First-principles data

rhombohedral ScZnAlO4 (R3m) was studied in PBEsol, where its volume equals 11.3 Å³/atom.

Within GFN1-xTB (tight binding), hexagonal WHfMo2S8 (P-6m2) (remark: doubtful: it relaxed to a cell whose proportions differ from the given one's by over 8%) is found to have a volume of 18.4 Å³/atom.

Al2PAs (R3m) was studied in r²SCAN, where its volume equals 21.7 Å³/atom.

Within PET-OMAD-S (machine-learned potential), Hf2VCN2 (P3m1) is found to have a volume of 10.6 Å³/atom.

Al2Cu (Immm) was studied in MACE-MPA-0 (machine-learned potential), where its volume equals 14.6 Å³/atom. Experimentally, Al2Cu (I4/mcm) has a volume of 14.96 Å³/atom (diffraction).

Within PBEsol, tetragonal lead titanate (P4mm) (under uniaxial strain of +1.6% in the [110] direction) is found to have a volume of 12.5 Å³/atom. In experiments on unstrained PbTiO3 (P4mm), the volume is 12.66 Å³/atom (90 K, diffraction).

orthorhombic Ag4Cu3Al (Pmm2) (+1% (100) biaxial strain) was studied in PBEsol, where its volume equals 14.7 Å³/atom.

TaCuCo2 (P4/mmm) was studied in PBEsol, where its volume equals 11.9 Å³/atom.

Within PBE+D3(BJ), monoclinic BiSbTe3 (Cm) is found to have a volume of 31.7 Å³/atom.

monoclinic ordered PtGe0.125Si0.875 (Pm) (-1.5% (100) biaxial strain) was studied in PBEsol, where its volume equals 14.8 Å³/atom.

tetragonal ZrFe4Al8 (I4/mmm) (without spin polarization) was studied in PBEsol, where its volume equals 13.6 Å³/atom.

Within PBEsol, hexagonal CdIn2SiO6 (P-6m2) is found to have a volume of 12.7 Å³/atom.